DFT results

When CuHfTi (space group I4mm) is calculated with DFT-r2SCAN, the lattice constant a is 3.057 Å, the lattice constant c is 10.82 Å, the density is 9.524 g/cm³, the mean distance to the nearest neighbour is 2.725 Å, the shortest distance from Ti to its first shell of neighbours is 2.655 Å and the longest distance from Ti to its first shell of neighbours is 3.421 Å.
When HfAlC2 (space group P4/mmm) (-2.4% uniaxial strain along [001]) is calculated with DFT-r2SCAN, the lattice constant a is 3.218 Å, the lattice constant c is 4.350 Å, the density is 8.459 g/cm³, the mean distance to the nearest neighbour is 2.175 Å, the shortest distance from C to its first shell of neighbours is 2.175 Å and the longest distance from C to its first shell of neighbours is 2.276 Å.
When MoNb2Ru (space group Fm-3m) is calculated with DFT-r2SCAN, the lattice constant a is 6.376 Å, the density is 9.809 g/cm³ and the mean distance to the nearest neighbour is 2.761 Å.
We ran DFT-r2SCAN on CdMg2O4Zn (space group Cm) (+0.5% biaxial strain in the (001) plane) and found that its lattice constant a is 12.11 Å, its lattice constant b is 3.358 Å, its lattice constant c is 5.766 Å, its density is 4.670 g/cm³, its mean distance to the nearest neighbour is 1.995 Å and its shortest distance from Cd to its first shell of neighbours is 2.144 Å.
When Al2AsInP2 (space group Imm2) is calculated with DFT-r2SCAN, the lattice constant a is 3.999 Å, the lattice constant b is 12.06 Å, the lattice constant c is 5.676 Å, the density is 3.708 g/cm³ and the mean distance to the nearest neighbour is 2.414 Å.
We ran DFT-HSE06 on In2O3 (space group P63/mmc) (at 4 GPa) and found that its lattice constant a is 3.485 Å, its lattice constant c is 12.40 Å, its density is 7.067 g/cm³, its mean distance to the nearest neighbour is 2.106 Å, its shortest distance from In to its first shell of neighbours is 2.012 Å and its longest distance from In to its first shell of neighbours is 2.231 Å. Measurements on In2O3 (Ia-3) at ambient pressure find a density of 7.2 g/cm³.
When ferroelectric LiO3Ta (space group R3c) (+4.5% biaxial strain in the (0001) plane) is calculated with DFT-r2SCAN, the lattice constant a is 5.368 Å, the lattice constant c is 13.49 Å, the density is 6.982 g/cm³, the mean distance to the nearest neighbour is 1.983 Å, the shortest distance from O to its first shell of neighbours is 1.928 Å and the longest distance from O to its first shell of neighbours is 2.303 Å. In the lab, unstrained LiO3Ta (R3c) shows a = 5.153, c = 13.767 Å (powder XRD). In the lab, unstrained LiO3Ta (trigonal, R3c) shows a density of 7.454 g/cm³ (298 K, X-ray density).
We ran DFT-r2SCAN on NbP2 (space group C2/m) (-0.5% biaxial strain in the (001) plane) and found that its lattice constant a is 8.829 Å, its lattice constant b is 3.278 Å, its lattice constant c is 7.566 Å, its density is 5.362 g/cm³, its mean distance to the nearest neighbour is 2.456 Å and its shortest distance from P to its first shell of neighbours is 2.195 Å. Experimentally, unstrained NbP2 (C2/m) has a density of 5.392 g/cm³ (X-ray).
We ran DFT-r2SCAN on BaO3PtSr (space group C2/m) and found that its lattice constant a is 13.58 Å, its lattice constant b is 4.006 Å, its lattice constant c is 7.555 Å, its density is 7.875 g/cm³, its mean distance to the nearest neighbour is 2.210 Å and its β of the conventional cell is 106.1 °.
We ran DFT-r2SCAN on PTa (space group I41md) (-2.4% uniaxial strain along [001]) and found that its lattice constant a is 3.343 Å, its lattice constant c is 11.13 Å, its density is 11.31 g/cm³, its mean distance to the nearest neighbour is 2.509 Å, its shortest distance from P to its first shell of neighbours is 2.509 Å and its longest distance from P to its first shell of neighbours is 2.534 Å. In experiments on unstrained PTa (body-centered tetragonal, I41md), a = 3.318, c = 11.347 Å. In experiments on unstrained PTa (tetragonal, I41md), the density is 11.15 g/cm³ (theoretical density).
When MgCd3S3Se (space group P3m1) is calculated with DFT-HSE06, the lattice constant a is 4.177 Å, the lattice constant c is 13.59 Å, the density is 4.342 g/cm³, the mean distance to the nearest neighbour is 2.543 Å, the shortest distance from Mg to its first shell of neighbours is 2.504 Å and the longest distance from Mg to its first shell of neighbours is 2.587 Å.
When Au3InZr4 (space group P4/mmm) is calculated with DFT-PBEsol, the lattice constant a is 4.304 Å, the lattice constant c is 8.381 Å, the density is 11.45 g/cm³ and the mean distance to the nearest neighbour is 2.980 Å.
When AlAsO4 (space group I-4) (+2% biaxial strain in the (001) plane) is calculated with DFT-HSE06, the lattice constant a is 5.264 Å, the lattice constant c is 7.519 Å, the density is 2.644 g/cm³, the mean distance to the nearest neighbour is 1.687 Å, the longest distance from O to its first shell of neighbours is 1.746 Å and the strain normal to the (001) plane is -1.115 %. In experiments on unstrained AlAsO4 (P3121), the density is 3.25 g/cm³.
When PdPt2Sb2 (space group R-3m) (+1% uniaxial strain along [1-100]) is calculated with DFT-r2SCAN, the lattice constant a is 4.052 Å, the lattice constant c is 21.24 Å, the density is 12.31 g/cm³, the mean distance to the nearest neighbour is 2.655 Å, the shortest distance from Pd to its first shell of neighbours is 2.786 Å and the longest distance from Pd to its first shell of neighbours is 2.820 Å.
We ran DFT-r2SCAN on GeSiO4 (space group Cmmm) (at 3 GPa) and found that its lattice constant a is 6.023 Å, its lattice constant b is 6.085 Å, its lattice constant c is 2.770 Å, its density is 5.388 g/cm³, its mean distance to the nearest neighbour is 1.797 Å and its shortest distance from Si to its first shell of neighbours is 1.784 Å.
When Al5As2Sb3 (space group R3m) is calculated with DFT-r2SCAN, the lattice constant a is 4.228 Å, the lattice constant c is 51.85 Å, the density is 4.034 g/cm³ and the mean distance to the nearest neighbour is 2.554 Å.
We ran r2SCAN+D3(BJ) on GaInSe3 (space group Cmc21) and found that its lattice constant a is 3.929 Å, its lattice constant b is 20.23 Å, its lattice constant c is 6.446 Å, its density is 5.464 g/cm³, its mean distance to the nearest neighbour is 2.458 Å and its mean distance from Se to its nearest neighbour is 2.418 Å.
We ran DFT-r2SCAN on ordered Mg0.5Cd0.5O (space group R3m) and found that its lattice constant a is 3.370 Å, its lattice constant c is 17.02 Å, its density is 5.020 g/cm³, its mean distance to the nearest neighbour is 2.022 Å, its shortest distance from Mg to its first shell of neighbours is 1.944 Å and its longest distance from Mg to its first shell of neighbours is 2.031 Å.
We ran DFT-r2SCAN on CN3Zr4 (space group I4/mmm) and found that its lattice constant a is 4.615 Å, its lattice constant c is 9.252 Å, its density is 7.060 g/cm³ and its mean distance to the nearest neighbour is 2.293 Å.
When MoN6W5 (space group P-6m2) is calculated with DFT-PBEsol, the lattice constant a is 2.842 Å, the lattice constant c is 17.22 Å, the density is 15.15 g/cm³ and the mean distance to the nearest neighbour is 2.168 Å.
We ran DFT-r2SCAN on ordered Si0.5Ge0.25Sn0.25 (space group Cm) and found that its lattice constant a is 14.73 Å, its lattice constant b is 4.081 Å, its lattice constant c is 6.700 Å, its density is 4.108 g/cm³, its mean distance to the nearest neighbour is 2.445 Å and its β of the conventional cell is 96.30 °.
When Mo5Ta (space group Cmmm) (at 15 GPa) is calculated with DFT-r2SCAN, the lattice constant a is 4.408 Å, the lattice constant b is 9.357 Å, the lattice constant c is 4.414 Å, the density is 12.05 g/cm³, the mean distance to the nearest neighbour is 2.690 Å and the shortest distance from Mo to its first shell of neighbours is 2.677 Å.
We ran DFT-r2SCAN on ordered HgSe0.5Te0.5 (space group R3m) (+3% biaxial strain in the (11-20) plane) and found that its lattice constant a is 4.586 Å, its lattice constant c is 45.48 Å, its density is 7.531 g/cm³, its mean distance to the nearest neighbour is 2.763 Å, its shortest distance from Se to its first shell of neighbours is 2.699 Å and its longest distance from Se to its first shell of neighbours is 2.777 Å.
We ran r2SCAN+D3(BJ) on SeTe2 (space group R3m) (-1.2% biaxial strain in the (0001) plane) and found that its lattice constant a is 4.014 Å, its lattice constant c is 19.58 Å, its density is 6.091 g/cm³, its mean distance to the nearest neighbour is 2.886 Å, its shortest distance from Te to its first shell of neighbours is 2.832 Å and its longest distance from Te to its first shell of neighbours is 2.993 Å.
When chalcopyrite AgAlSe2 is calculated with DFT-r2SCAN, the lattice constant a is 6.003 Å, the lattice constant c is 10.93 Å, the density is 4.938 g/cm³ and the mean distance to the nearest neighbour is 2.464 Å. As measured, it has a = 5.968, c = 10.77 Å (chalcopyrite, 298 K) and a density of 5.07 g/cm³ (chalcopyrite, X-ray).
When ordered In0.2Ga0.8Sb (space group R3m) (-1.2% biaxial strain in the (0001) plane) is calculated with DFT-r2SCAN, the lattice constant a is 4.343 Å, the lattice constant c is 54.24 Å, the density is 5.636 g/cm³, the mean distance to the nearest neighbour is 2.663 Å, the shortest distance from Ga to its first shell of neighbours is 2.644 Å and the longest distance from Ga to its first shell of neighbours is 2.659 Å.
We ran DFT-HSE06 on wurtzite Si0.5Ge0.5 (space group P63mc) and found that its lattice constant a is 3.910 Å, its lattice constant c is 6.454 Å, its density is 3.914 g/cm³, its mean distance to the nearest neighbour is 2.399 Å, its shortest distance from Si to its first shell of neighbours is 2.399 Å and its longest distance from Si to its first shell of neighbours is 2.416 Å.
We ran DFT-PBEsol on CdSeTeZn (space group Cc) and found that its lattice constant a is 8.605 Å, its lattice constant b is 8.604 Å, its lattice constant c is 7.352 Å, its density is 5.737 g/cm³, its mean distance to the nearest neighbour is 2.544 Å and its β of the conventional cell is 125.2 °.
When BCa2Co2Si (space group Immm) (-2% biaxial strain in the (100) plane) is calculated with DFT-r2SCAN, the lattice constant a is 3.964 Å, the lattice constant b is 5.896 Å, the lattice constant c is 8.873 Å, the density is 3.795 g/cm³, the mean distance to the nearest neighbour is 2.155 Å and the shortest distance from B to its first shell of neighbours is 1.789 Å.
When calcite-type BGaO3 (space group R-3c) (+1.6% uniaxial strain along [0001]) is calculated with DFT-PBEsol, the lattice constant a is 4.577 Å, the lattice constant c is 14.40 Å, the density is 4.903 g/cm³, the mean distance to the nearest neighbour is 1.506 Å, the shortest distance from O to its first shell of neighbours is 1.383 Å and the longest distance from O to its first shell of neighbours is 1.383 Å. Measurements on unstrained BGaO3 (R-3c) find a = 4.566, c = 14.176 Å (100 K, diffraction).
When Ca2O5RbTa (space group Immm) is calculated with DFT-r2SCAN, the lattice constant a is 3.985 Å, the lattice constant b is 6.057 Å, the lattice constant c is 10.90 Å, the density is 5.384 g/cm³ and the mean distance to the nearest neighbour is 2.169 Å.
We ran DFT-r2SCAN on Hg2Mg2Se3Te (space group R3m) (+1% biaxial strain in the (11-20) plane) and found that its lattice constant a is 4.411 Å, its lattice constant c is 42.97 Å, its density is 5.659 g/cm³, its mean distance to the nearest neighbour is 2.638 Å, its shortest distance from Se to its first shell of neighbours is 2.586 Å and its longest distance from Se to its first shell of neighbours is 2.702 Å.